DFT results

[r²SCAN] TlAgSnF6 in P312, No. 149: shear elastic modulus = 4.9 GPa, Young's modulus E = 13.9 GPa, Poisson coefficient = 0.41, density = 5.24 g/cm3, modulus of hydrostatic compression = 18.7 GPa, Ranganathan–Ostoja-Starzewski anisotropy index = 7.4
[r²SCAN] Mg6Ag5Au in Cmmm, No. 65: shear elastic modulus = 32.6 GPa, Young's modulus E = 85.2 GPa, Poisson coefficient = 0.31, density = 6.81 g/cm3, modulus of hydrostatic compression = 73.7 GPa, Ranganathan–Ostoja-Starzewski anisotropy index = 2.5
[r²SCAN] Ca2PtN2 in I4/mmm: shear elastic modulus = 55.8 GPa, Young's modulus E = 140 GPa, Poisson coefficient = 0.25, density = 6.27 g/cm3, modulus of hydrostatic compression = 91.0 GPa, Ranganathan–Ostoja-Starzewski anisotropy index = 0.50
[r2SCAN+rVV10] rhombohedral antimony selenide in R-3m, No. 166: shear elastic modulus = 22.2 GPa, Young's modulus E = 55.1 GPa, Poisson coefficient = 0.24, density = 5.87 g/cm3, modulus of hydrostatic compression = 32.0 GPa, Ranganathan–Ostoja-Starzewski anisotropy index = 1.5; vs measured: Sb2Se3 (Pnma): density 5.81 g/cm³ (300 K), bulk modulus 30 GPa (powder, pressure-volume equation of state)
[r²SCAN] MgMnRu4Ga2 in P4/mmm, No. 123: shear elastic modulus = 104 GPa, Young's modulus E = 264 GPa, Poisson coefficient = 0.27, density = 9.48 g/cm3, modulus of hydrostatic compression = 195 GPa, Ranganathan–Ostoja-Starzewski anisotropy index = 0.65
[r²SCAN] Rh5CuAl4 in P4/mmm, No. 123: shear elastic modulus = 111 GPa, Young's modulus E = 283 GPa, Poisson coefficient = 0.28, density = 8.70 g/cm3, modulus of hydrostatic compression = 213 GPa, Ranganathan–Ostoja-Starzewski anisotropy index = 0.07
[r²SCAN] Ti2FeSi2 in C2/m: shear elastic modulus = 99.0 GPa, Young's modulus E = 243 GPa, Poisson coefficient = 0.23, density = 4.94 g/cm3, modulus of hydrostatic compression = 149 GPa, Ranganathan–Ostoja-Starzewski anisotropy index = 0.31
[r2SCAN+U] Ca2TaVO6 in P-1, No. 2: shear elastic modulus = 93.8 GPa, Young's modulus E = 240 GPa, Poisson coefficient = 0.28, density = 5.77 g/cm3, modulus of hydrostatic compression = 178 GPa, Ranganathan–Ostoja-Starzewski anisotropy index = 0.18